Calculated properties

According to r2SCAN meta-GGA, CaLuSi<sub>2</sub> (Pmmn) has a total magnetic moment per atom of 0.00 μB/atom.
According to r2SCAN+rVV10, CdAl2Te4 (Pmn21) has a total magnetic moment per atom of 0.00 μB/atom.
According to r2SCAN meta-GGA, CaZr8Mo4Sn3B20 (R-3m) has a total magnetic moment per atom of 0.00 μB/atom.
At the r2SCAN meta-GGA level, barium ruthenate (R-3m) shows a total magnetic moment per atom of 0.00 μB/atom. In experiments on BaRuO3 (3C cubic perovskite, Pm-3m), the saturation moment per atom is 0.16 μB.
At the r2SCAN meta-GGA level, Ta<sub>2</sub>VB<sub>4</sub> (Immm) shows a total magnetic moment per atom of 0.00 μB/atom.
According to r2SCAN meta-GGA, Mg<sub>8</sub>Ta<sub>3</sub>NbN<sub>12</sub> (P1) has a total magnetic moment per atom of 0.00 μB/atom.
According to r2SCAN meta-GGA, HfTaNb<sub>4</sub>Ge<sub>6</sub>Sb<sub>5</sub>Te (P4mm) has a total magnetic moment per atom of 0.00 μB/atom.
At the r2SCAN meta-GGA level, Na<sub>2</sub>ZrTeO<sub>6</sub> (R3) shows a total magnetic moment per atom of 0.00 μB/atom.